compound & space group & system & functional & remark & result & lab value \\
\hline
ScInNP & P3m1, #156 & - & DFT-r2SCAN & - & calculated band gap 1.06 eV & - \\
Ti$_{2}$PbBaO$_{6}$ & P4/mmm, #123 & on the lattice of BaPbHf2O6 & PBE+U & - & calculated smallest direct gap 1.991 eV & - \\
GaCdPtLi & F$\bar{4}$3m, #216 & - & DFT-PBE & - & lowest optical phonon at the zone centre (negative if imaginary) 112.3 cm⁻¹ & - \\
LaSrRbTeO$_{6}$ & F$\bar{4}$3m, #216 & -1.6% biaxial strain in the (111) plane & DFT-PBE & doubtful: the cells may differ in a second way, such as a distortion that only some of them made, so their differences needn't come from the stated change & energy relative to the unstrained cell -7.280 meV/atom; mean in-plane stress, positive in tension -0.046 GPa & - \\
PbSiGe$_{2}$ & P$\bar{4}$m2, #115 & - & DFT-PBE & - & volume 27.3 Å³ per atom & - \\
BiSbSe$_{3}$ & - & 2D form, +1% biaxial strain in its plane & DFT-PBE & - & calculated smallest direct gap 1.036 eV & - \\
CrSi$_{2}$ & P6$_{4}$22, #181 & +1.2% uniaxial strain along [0001] & DFT-r2SCAN & without LO-TO splitting & highest zone-center phonon 484 cm⁻¹ & unstrained CrSi2 (P6422): highest zone-centre phonon = 456 cm⁻¹ (single crystal, 295 K, circularly polarised Raman) \\
CdZnTe2 & P-4m2 & - & GW (G₀W₀@PBE) & - & calculated smallest direct gap 1.393 eV & - \\
CoLa$_{2}$SiO$_{6}$ & P4/mmm, #123 & - & PET-OMat-S (machine-learned potential) & - & lowest optical phonon at the zone centre (negative if imaginary) -51.58 cm⁻¹ & - \\
Nb$_{3}$Si & Pm$\bar{3}$m, #221 & - & DFT-r2SCAN & doubtful: the cell is unstable against strain in DFT & elastic constant C11 106.9 GPa; elastic constant C12 223.9 GPa; elastic constant C44 76.95 GPa & - \\
hexagonal close-packed Os & - & +2.25% biaxial strain in the (0001) plane & DFT-PBEsol & - & strain normal to the (0001) plane -1.282 % & - \\
Ga8TeSe7 & P3m1 & -1.6% biaxial strain in the (0001) plane & PBE+D3(BJ) & - & lattice constant a 3.758 Å; lattice constant c 32.32 Å; density 5.200 g/cm³; mean distance to the nearest neighbour 2.470 Å; shortest distance from Te to its first shell of neighbours 2.599 Å; longest distance from Te to its first shell of neighbours 2.599 Å & - \\
ZrSi2O6 & C222 & +2.4% biaxial strain in the (001) plane & rigid-ion Morse (force field) & - & volume 17.9 Å³ per atom & - \\
rutile TiO$_{2}$ & - & +1% uniaxial strain along [100] & DFT-PBEsol & - & lattice constant c 2.939 Å; density 4.261 g/cm³; mean distance to the nearest neighbour 1.944 Å; shortest distance from O to its first shell of neighbours 1.944 Å; longest distance from O to its first shell of neighbours 1.982 Å; mean transverse strain -0.386 % & unstrained TiO2 (rutile, P42/mnm): a = 4.58, c = 2.95 Å, density = 4.17 g/cm³ (given as specific gravity) \\
HfLaNO$_{2}$ & Pmma, #51 & - & mBJ & - & electron effective mass 2.00 electron masses & - \\
PtRbCsCl$_{3}$Br$_{3}$ & R3m, #160 & - & DFT-PBE & - & bulk modulus 9 GPa & - \\
Al$_{10}$NbTa & P312, #149 & +2.25% biaxial strain in the (0001) plane, other dimensions held & DFT-PBE & doubtful & density of states within about 0.4 eV of the Fermi level 0.484 states/eV per atom & - \\
Be$_{2}$CaAs$_{2}$ & P$\bar{3}$m1, #164 & +1% uniaxial strain along [0001] & PET-OMAD-S+D3(BJ) (machine-learned potential) & without LO-TO splitting & highest zone-center phonon 479 cm⁻¹ & - \\
YSc2In3N6 & P4mm & P4mm order with 0% unlike pairs & PET-OMAD-S (machine-learned potential) & - & volume 12.4 Å³ per atom & - \\
AlGaNP & P3m1, #156 & - & DFT-PBEsol & doubtful & elastic constant C44 52.53 GPa; Poisson's ratio (Hill average) 0.292; Vickers hardness (empirical estimate) 8.602 GPa; longitudinal speed of sound in a polycrystal 7.044 km/s; transverse speed of sound in a polycrystal 3.815 km/s; elastic Debye temperature 513.6 K & - \\
Ta2TiC3 & C2/m & -1.5% uniaxial strain along [100] & DFT-PBEsol & - & lattice constant a 13.36 Å; lattice constant b 3.120 Å; lattice constant c 6.229 Å; density 11.70 g/cm³; mean distance to the nearest neighbour 2.155 Å; shortest distance from C to its first shell of neighbours 2.132 Å & - \\
WVO$_{5}$ & I4mm, #107 & on the lattice of GeWO5 & DFT-PBEsol & - & mean distance to the nearest neighbour 1.799 Å; mean distance from the V site to its 5 nearest neighbours 1.805 Å & - \\
Li$_{7}$SbO$_{6}$ & R3, #146 & - & DFT-PBEsol & - & volume 9.3 Å³ per atom & volume = 9.05 Å³/atom (diffraction) \\
HfSiC$_{2}$ & P3m1, #156 & P3m1 order with 38% unlike pairs & DFT-PBEsol & - & density 7.383 g/cm³; mean distance to the nearest neighbour 1.968 Å; lattice constant a 3.300 Å; lattice constant c 22.00 Å & - \\
AlBiSb$_{2}$ & P$\bar{4}$m2, #115 & - & revPBE & - & volume 37.6 Å³ per atom & - \\
HfMoO5 & Pm & +3% uniaxial strain along [100] & DFT-PBE & doubtful & electron effective mass 0.71 electron masses & - \\
AgCuAu$_{2}$Na$_{12}$O$_{8}$ & Amm2, #38 & -1% biaxial strain in the (001) plane & DFT-PBE & - & volume 18.0 Å³ per atom & - \\
trigonal Se & P3$_{2}$21, #154 & +1% biaxial strain in the (0001) plane, other dimensions held & PBE+D3(BJ) & - & energy relative to the unstrained cell 0.532 meV/atom; mean in-plane stress, positive in tension 0.409 GPa & - \\
W4IrNi & R-3m & - & DFT-PBEsol & - & density of states within about 0.2 eV of the Fermi level 0.927 states/eV per atom & - \\
PdCuIn & P3m1 & - & MACE-MPA-0 (machine-learned potential) & - & lowest optical phonon at the zone centre (negative if imaginary) 71.78 cm⁻¹ & - \\
TaVO$_{4}$ & Cmmm, #65 & at 15 GPa & PW91 & - & magnetic moment 0.33 μB per atom & - \\
Pd$_{3}$CoGe$_{2}$Si$_{2}$ & Pm, #6 & - & LDA (VWN) & - & density of states within about 0.2 eV of the Fermi level 0.303 states/eV per atom & - \\